First-principles data

* moncheite (PtTe2): r²SCAN+rVV10 crystallographic density D_x 9.97 g cm⁻³, formation energy with respect to competing phases -81 meV atom⁻¹, E_coh 4.14 eV/atom, DOS(E_F) 0.40 per eV per atom [experiment: density 9.8 g/cm³ (CdI2 type, single crystal, slightly Pt-deficient, trace S, hydrostatic weighing)]
* La3Ni2O6 (I4/mmm): r²SCAN+U (remark: the magnetic order is undecided) absolute value of the spin polarization at E_F 100 %
* Li3FeO4 (No. 31): PBE V/N 10.7 Å³/atom
* LiCrO2 (No. 227): r²SCAN+U crystallographic density D_x 4.34 g cm⁻³
* UCuGa (P63/mmc): r2SCAN maximum local magnetic moment 2.32 μ_B, saturation magnetization 0.00 T, absolute value of the spin polarization at E_F 0.0 %, energy change from FM to the most stable non-FM ordering -37 meV per magnetic atom
* LiNiO2 (No. 141): r2SCAN formation energy per atom -1.52 eV/atom [experiment: LiNiO2 (R-3m): formation enthalpy -593.2 kJ/mol (powder, 298 K, high-temperature oxide melt drop solution calorimetry)]
* NiThO3 (No. 221): r²SCAN+U magnetization M 0.00 μB/atom
* Li3Cu5Hf2S8 (No. 111): PBE magnetization M 0.00 μB/atom
* Mn6Au2Sn (No. 63): r2SCAN formation energy per atom -0.19 eV/atom
* Ra2MgCl6 (No. 225): r²SCAN+rVV10 crystallographic density D_x 4.89 g cm⁻³, formation energy with respect to competing phases 5 meV atom⁻¹, E_coh 4.17 eV/atom
* PdCl2 (No. 12): r²SCAN+rVV10, harmonic lowest Γ-point optical phonon frequency (r2SCAN, negative if imaginary) 50 cm⁻¹, largest vibrational wavenumber at the Brillouin-zone centre (r2SCAN, LO shift omitted) 323 cm⁻¹, lowest wavenumber of the cell-doubling phonons calculated with r2SCAN (negative if imaginary) 22 cm⁻¹, largest-magnitude imaginary frequency in the r2SCAN phonon spectrum (shown as negative, 0 if none) 0 cm⁻¹, maximum phonon energy ħω_max (r²SCAN) 354 cm⁻¹, phonon DOS centroid (r2SCAN) 189 cm⁻¹
* KBaOs2O6 (Fm-3m): r2SCAN maximum local magnetic moment 0.83 μ_B, saturation magnetization 0.00 T, absolute value of the spin polarization at E_F 0.0 %, energy change from FM to the most stable non-FM ordering -36 meV per magnetic atom